At the r²SCAN+rVV10 level, RbOH·3H₂O (Pc) (NSP calculation) shows a volume of 9 Å^3/atom.
According to DFT-r2SCAN, LiScTiO₄ (Pmc2₁) has a volume of 11 Å^3/atom.
At the DFT-PBE level, antifluorite Na2S (Fm-3m) shows a volume of 24 Å^3/atom. As measured, it has a volume of 23.39 Å³/atom (diffraction).
At the r²SCAN+rVV10 level, Ho₃ScS₆ (R3̄) shows a volume of 24 Å^3/atom.
According to DFT-HSE06, Y₂Mo₂O₇ (Fd3̄m) has a volume of 12 Å^3/atom. Experiment gives it a volume of 12.17 Å³/atom (diffraction).
According to DFT-PBE, BiVO₄ (Cmc2₁) has a volume of 13 Å^3/atom. Experimentally, BiVO4 (Pbcn) has a volume of 13.51 Å³/atom (diffraction).
At the DFT-r2SCAN level, Y₂U₂S₃ (R3̄m) shows a volume of 20 Å^3/atom.
At the r²SCAN+rVV10 level, MnNb₂S₄ (Cc) shows a volume of 18 Å^3/atom.